Computed values

Crystal  Space group  System  Method  Result  experiment
Ti2CO  R-3m  -  DFT-r2SCAN  energy of formation -2.0 eV/atom  -
AgFe3O6  C2/m, #12  element: Fe  PBEsol+U+V  mean U by linear response 6.50 eV; mean V to the ligands by linear response 1.07 eV; d share of the valence-band top by PBEsol+U+V 17 %  -
CsB6  Pm-3m, #221  -  DFT-PBE  volume 12 Å³/atom  -
LiCoF4  P21/c, #14  -  r2SCAN+U  volume 10 Å³/atom  volume = 10.65 Å³/atom (diffraction)
Ca2Ni3Sn  P63/mmc  -  DFT-r2SCAN  density 5.94 g/cm³; energy above competing phases 131 meV/atom; cohesive energy 3.82 eV/atom; states at Fermi level 0.76 per eV per atom  -
Zr6CuIn2  P-62m, #189  -  DFT-r2SCAN  net moment 0.0 μB/atom  -
LiZnP  F-43m, #216  -  AFQMC on cohesion (with the RPA's size correction)  cohesive energy by AFQMC 2.82 eV per atom; share of the cohesive energy that comes from correlation 46 %  -
ZrCo4Ge2  P42/mnm, #136  -  DFT-r2SCAN  volume 13 Å³/atom  -
BaWO4  Cmc21  -  DFT-r2SCAN  volume 14 Å³/atom  -
TlCdCl3  Pnma, #62  -  r2SCAN+rVV10  volume 26 Å³/atom  volume = 26.44 Å³/atom (diffraction)
LiNdS2  Cm, #8  -  DFT-r2SCAN  energy of formation -2.0 eV/atom  -
Tm(OH)3  R3c, #161  -  optB86b-vdW  volume 10 Å³/atom  -
TlV2O4(IO3)3  Ima2, #46  -  r2SCAN+rVV10  calculated band gap 1.7 eV  -
Cd2GeSiP4  I-4, #82  -  DFT-r2SCAN  energy of formation -0.2 eV/atom  -
Sc3Al8Si  P4/mmm  -  DFT-PBE  density 3.08 g/cm³; energy above competing phases 28 meV/atom; cohesive energy 4.12 eV/atom; states at Fermi level 0.39 per eV per atom  -
KHgBi  P63/mmc, #194  -  DFT-HSE06  volume 38 Å³/atom  -
NaLaAlF7  P21  -  r2SCANh  volume 13 Å³/atom  -
K2RhS2  Immm, #71  -  DFT-r2SCAN  energy of formation -1.0 eV/atom  -
NaOH  P21/c  -  DFT-r2SCAN  bulk modulus 34 GPa  -
Hg3(AsO4)I  Pc, #7  -  HSE06+D3  calculated band gap 2.3 eV  -
NaV2O4  C2/m  -  DFT-r2SCAN  energy of formation -2.5 eV/atom  -
CdZnNCl  Pnma, #62  -  DFT-HSE06  calculated least direct gap 2.87 eV  -
Th7Fe3  P63mc, #186  compare: elements  RPBE  band gap in RPBE 0.00 eV  band gap = 0 eV (D10_2, a metal, no gap)
KTl5S3  P31m, #157  -  a learned potential, harmonic, on a structure that the potential relaxed and DFT didn't  lowest optical phonon at Γ (negative if imaginary) by a learned potential -23 cm⁻¹; highest phonon at Γ without the LO shift by a learned potential 204 cm⁻¹; lowest phonon among the waves that double the cell (negative if imaginary) by a learned potential 9 cm⁻¹; most imaginary phonon (negative, or 0 if there is none) by a learned potential -23 cm⁻¹; top of the phonon spectrum by a learned potential 246 cm⁻¹  -
LuHfNi4  F-43m, #216  -  DFT-r2SCAN  net moment 0.0 μB/atom  -
K3NaPd2Te4  Pmm2, #25  -  DFT-r2SCAN  energy of formation -0.9 eV/atom  -
Mg2MnO3  Cmc21  -  r2SCAN+U  density 3.40 g/cm³; energy above competing phases 82 meV/atom  -
Rb3CuC4  C2/m, #12  -  DFT-HSE06  volume 29 Å³/atom  -
molysite (FeCl3)  -  -  r2SCAN+rVV10  density 2.95 g/cm³; energy above competing phases -84 meV/atom; cohesive energy 3.37 eV/atom  density = 2.9 g/cm³ (given as specific gravity), cohesive energy = 277 kcal/mol (298 K)
NaLiV2O6  C2  no spin  DFT-r2SCAN  volume 13 Å³/atom  NaLiV2O6 (C2/c): volume = 13.27 Å³/atom (diffraction)
Ruddlesden-Popper Sr3Fe2O6  I4/mmm, #139  element: F  r2SCAN+U  mean binding energy of F in the voids 3.26 eV per atom; swelling on filling with F 1.0 %; energy above rivals once filled with F 32 meV per atom; size of the change of volume for each F atom added 1.6 Å³; mean binding energy of the F that fills it 3.26 eV  -
K3P  P63/mmc  -  DFT-r2SCAN  density 1.76 g/cm³; energy above competing phases -47 meV/atom; cohesive energy 1.83 eV/atom  -